- orthorhombic Cu₂O₅Y₂ (space group Pnma): r2SCAN+U formation energy from the elements -2.51 eV per atom [expt.: Cu2O5Y2 (Pna21): formation enthalpy -2210 kJ/mol (powder, 298.15 K)]
- triclinic BiCdSb (space group P1): r2SCAN+rVV10 formation energy from the elements 0.06 eV per atom
- tetragonal As₂SeSi₂SnZn₂ (space group P4̄m2): DFT (r2SCAN) formation energy from the elements -0.24 eV per atom
- cubic SSe₇Zn₈ (space group F4̄3m): r2SCANh formation energy from the elements -0.92 eV per atom
- orthorhombic O₁₄W₅ (space group Cmmm): DFT (r2SCAN) formation energy from the elements -2.29 eV per atom
- LiSbP2O7 (space group C2): DFT (r2SCAN) formation energy from the elements -2.16 eV per atom
- monoclinic AsBi₂Cs₃O₁₂V₂ (space group C2/c): DFT-PBEsol formation energy from the elements -1.93 eV per atom
- Al5Rh(BO3)6 (space group P-3): DFT (r2SCAN) formation energy from the elements -2.75 eV per atom
- trigonal As₂BaCaIn₄P₂ (space group P3̄m1): r2SCAN+rVV10 formation energy from the elements -0.77 eV per atom
- β-silver gallium oxide: DFT (r2SCAN) formation energy from the elements -1.33 eV per atom
- NdCr19O48 (space group R3): r2SCAN+U formation energy from the elements -1.89 eV per atom
- rhombohedral Al₂BC (space group R3m), no spin: DFT (r2SCAN) formation energy from the elements 0.15 eV per atom
- orthorhombic AlF₂O₆V₃ (space group Pmm2): hybrid DFT (HSE06) formation energy from the elements -2.89 eV per atom
- monoclinic Cs₂GeTe₄Zn (space group C2/c): r2SCAN+rVV10 formation energy from the elements -0.75 eV per atom
- tetragonal Ba₃KNb₂O₁₂Zr₂ (space group P4̄m2): DFT (r2SCAN) formation energy from the elements -3.28 eV per atom
- rhombohedral FSbSrZn (space group R3̄m): DFT (r2SCAN) formation energy from the elements -1.91 eV per atom
- Ca2(O2)Cl2 (space group P-3m1): r2SCAN+rVV10 formation energy from the elements -2.39 eV per atom
- monoclinic O₄ScY (space group Cm): r2SCAN+rVV10 formation energy from the elements -3.22 eV per atom
- AlAsO4 (space group I-4): DFT (r2SCAN) formation energy from the elements -2.16 eV per atom [expt.: AlAsO4 (P3121): formation enthalpy -1431.1 kJ/mol (298.15 K)]
- hexagonal Lu₂N₄Ta₃ (space group P6₃/mmc): DFT (r2SCAN) formation energy from the elements -1.53 eV per atom
- cubic aluminum trifluoride (space group Im3̄): DFT (r2SCAN) formation energy from the elements -3.87 eV per atom [expt.: AlF3 (hexagonal, R-3c): formation enthalpy -1510.4 kJ/mol (298 K)]
- rhombohedral GeTa₂V₃ (space group R3̄m): DFT (r2SCAN) formation energy from the elements -0.27 eV per atom
- trigonal Bi₅Ca (space group P3̄m1): DFT (r2SCAN) formation energy from the elements -0.14 eV per atom
- orthorhombic InK₃P₂ (space group Ibam): r2SCAN+rVV10 formation energy from the elements -0.53 eV per atom
- V3MoC4 (space group P63/mmc): DFT (r2SCAN) formation energy from the elements -0.44 eV per atom
- WSCl2 (space group Cmcm): r2SCAN+U+rVV10 formation energy from the elements -0.64 eV per atom
- rhombohedral In₄Rh₃Ru (space group R3): r2SCAN+rVV10 formation energy from the elements -0.25 eV per atom
- monoclinic GaI₇S (space group Pc): HSEsol formation energy from the elements -0.23 eV per atom
- triclinic Bi₆O₁₂Th (space group P1): r2SCANh formation energy from the elements -1.62 eV per atom
- orthorhombic BiClO₂Pb (space group Pnma): r2SCAN+rVV10 formation energy from the elements -1.49 eV per atom
- triclinic BBrC₂₀F₁₄ (space group P1̄): r2SCAN+D4 formation energy from the elements -0.69 eV per atom
- monoclinic CoGa₂Mn (space group P2₁/c): DFT (r2SCAN) formation energy from the elements -0.20 eV per atom